First-principles data

r2SCAN run on ordered Sr0.5Ca0.5Ga (No. 63) finished: mean atomic volume = 29.0 Å³/atom
r2SCAN run on Cr4ZnGaN2 (No. 187) finished: formation energy = -0.42 eV atom⁻¹
r2SCAN run on Ru2Ir (No. 62) finished: ε_2 at 0.5 eV excluding the intraband (Drude) term = 63, ε_2 at 0.75 eV excluding the intraband (Drude) term = 49, ε_2 at 1 eV excluding the intraband (Drude) term = 40, ε_2 at 1.25 eV excluding the intraband (Drude) term = 35, ε_2 at 1.5 eV excluding the intraband (Drude) term = 40, ε_2 at 2 eV excluding the intraband (Drude) term = 46
r2SCAN run on Sr5Ga2Al3Sn (No. 187) finished: unscreened Drude plasma energy = 2.39 eV, lowest unscreened intraband plasma energy over electric-field directions = 2.15 eV, lowest plasmon energy = 11.55 eV, percentage of solar radiation absorbed by an opaque slab = 48 %, visible transmittance T_vis at a film thickness of 10 nm = 24 %, width of the energy range where the principal components of Re ε differ in sign = 0.00 eV
r2SCAN run on TiIrZn (No. 164) finished: N(E_F) = 0.23 per eV per atom
r²SCAN+U shifted to the HSE06 gap run on KGdCoO3 (No. 63) finished: calculated energy difference ΔE (absorption onset minus band gap) = 0.00 eV, direct absorption onset at α = 10 μm⁻¹ = 4.69 eV, α at 589 nm (direct transitions only) = 0.00 per μm, photovoltaic efficiency limit of a 0.5 μm film from direct optical transitions = 11.5 %
r²SCAN+rVV10 run on CrUSe4 (P2/m) finished: hole DOS mass m_dh = 3.1 m_0, effective valence band density of states (300 K) = 1.3e+20 cm⁻³, energy offset ΔE to the next same-spin valence band = 0.09 eV
r2SCAN run on MnFeGe (Pnma) finished: K_0 = 139 GPa
r2SCAN run on HfPt12In3 (P4/mmm) finished: D(E_F) with spin-orbit interaction = 0.56 per eV per atom
r2SCAN run on PtCu2Au5 (No. 55) finished: D(E_F) with spin-orbit interaction = 0.31 per eV per atom
r2SCAN run on Cs(HF)(H2PO4) (Pbca) finished: mean atomic volume = 13.8 Å³/atom [experimental value: volume = 13.78 Å³/atom (diffraction)]
HSE06 run on ZnTiF6·6H2O (No. 148) finished: calculated E_g (direct) = 5.36 eV, calculated fundamental gap including spin–orbit effects = 5.35 eV